Computed values

Crystal	Symmetry	Case	Method	Remark	Result	experiment
orthorhombic FrRbMnF5 (francium rubidium manganese fluoride)	#47	Fe_Mn defect, 1 in 4	RS-DDH	-	calculated max. energy gap near EF 6.563 eV; calculated energy gap between occupied and unoccupied states 6.563 eV; net μ_spin per cell 1 μB; largest atomic spin magnetic moment 4.376 μB	-
tetragonal Cr2C (chromium carbide)	#140	-	MN12-SX	-	density of states within about 0.4 eV of the Fermi energy 0.509 states/eV per atom	-
monoclinic intermetallic Y3Zn4Ga4	#12	O_i^{×} defect, 33-atom cell, from the pure elements	r2SCAN meta-GGA	-	formation energy -3.5 eV	-
tetragonal intermetallic SrMg4	#87	(100) surface, 10.8 Å film	vdW-DF-cx	doubtful: it includes the strain energy of another functional's geometry	γ_surf 0.8 J m⁻²	-
rhombohedral TiNbC (titanium niobium carbide)	#160	-	r2SCAN meta-GGA	-	unit cell dimension a 6.138 angstrom; c lattice constant 15.05 angstrom	-
monoclinic FeCoSb4 (iron cobalt antimonide)	#10	Co_Fe^{×} defect, 24-atom cell	r2SCAN meta-GGA	-	density of states within about 0.4 eV of the Fermi energy 0.301 states/eV per atom; spin polarisation of the electronic states near the Fermi level -21.78 %; net μ_spin per cell 2.889 μB; largest atomic spin magnetic moment 1.070 μB	-
tetragonal intermetallic WPt5Zn4	#123	(101) surface, 11.0 Å film	HSE06 hybrid DFT	-	work function 4.6 eV	-
orthorhombic FeB (iron boride)	#63	-	DFT (PBEsol)	-	unit cell dimension a 2.833 angstrom; b 7.387 angstrom; c lattice constant 2.953 angstrom	a = 2.951, b = 7.564, c = 2.953 Å (powder, X-ray diffraction, on the paper's own axes)
hexagonal Sb2Te	P-3m1	As substituting for Sb (site 1 of 3), 1 in 24	HSE06+D3(BJ)	doubtful	density of states within about 0.4 eV of the Fermi energy 0.109 states/eV per atom	-
tetragonal scheelite VBiO4	-	Ag_V defect, 1 in 4	r2SCAN+rVV10	-	energy of substitution 11.8 eV	-
monoclinic W3NbS7Se	#8	V_S^{×} defect (site 6 of 7), 24-atom cell, from the pure elements	rVV10	-	formation energy 3.0 eV	-
SnZnSeTe	P63mc	sheet, 1 layer	rVV10	doubtful	E_vac − E_VBM 6.2 eV	-
triclinic V2Ti2O7 (vanadium titanium oxide)	#2	-	r2SCAN+rVV10	-	calculated band gap 0.8 eV	-
monoclinic intermetallic Pd5Al6	#12	-	DFT (PBEsol)	doubtful: it relaxed to a cell whose proportions differ from the given one's by over 8%	V/N 15 A^3/atom	-
TeAsCl	-	isolated sheet	DFT (PBEsol)	doubtful	E_vac − E_VBM 5.4 eV	-
rhombohedral Rh4As4Te3Se	#146	-	AM05	doubtful: it includes the strain energy of another functional's geometry	enthalpy of formation -0.5 eV/atom	-